Computed values

VGe2O6 in C2/c, no. 15, (001) surface, slab thickness = 5.2 Å; DFT-LDA; maximum local spin moment 0.000 μB
MnSe (manganese selenide) in Amm2, no. 38; TM; maximum local spin moment 4.127 μB
Sr4RuGaO8 (strontium ruthenium gallium oxide) in Cmmm, no. 65; r2SCAN+D3(BJ)-ATM (remark: not the ground state); maximum local spin moment 1.711 μB
Sr2CrTaO6 (strontium chromium tantalum oxide) in I4/m, no. 87; AK13 (remark: not the ground state); maximum local spin moment 2.855 μB
cubic perovskite VCsF3; GGA-PBEsol; maximum local spin moment 2.365 μB
Ba2LaFeO6 (barium lanthanum iron oxide) in Fm-3m, no. 225; r2SCAN meta-GGA (remark: not the ground state); maximum local spin moment 2.561 μB
Zr2HfS4Se2 in P-3m1, no. 164, neutral V(Se) defect, cell size N_atoms = 63; mTASK; maximum local spin moment 0.288 μB
SrBi2SnO6 (strontium bismuth tin oxide) in R3, no. 146, neutral V(Bi) defect (site 1 of 2), cell size N_atoms = 30; rSCAN; maximum local spin moment 0.116 μB
CuCr2Se4 (copper chromium selenide) in I41/amd, no. 141; HSE06 hybrid DFT; maximum local spin moment 3.164 μB [experiment: CuCr2Se4 (spinel, Fd-3m): ordered moment 2.8079 μB (for Cr, 4.2 K, B site)]
ReCr2O6 in P42/mnm; GGA-PBEsol; maximum local spin moment 2.380 μB [experiment: ordered moment 1.63 μB (for Cr, 2 K, neutron powder diffraction)]
Mg4VO5 (magnesium vanadium oxide) in I4/m, no. 87, (001) surface, slab thickness = 6.4 Å; r2SCAN+D3(BJ)-ATM (remark: not the ground state); maximum local spin moment 2.391 μB
LiMnO2 (lithium manganese oxide) in Fddd, no. 70; PBEsol+U+SOC; maximum local spin moment 3.769 μB; maximum absolute local orbital moment 0.003 μB [experiment: LiMnO2 (Pmmn): ordered moment 3.69 μB (for Mn, at 11 K, by neutron diffraction, on a powder)]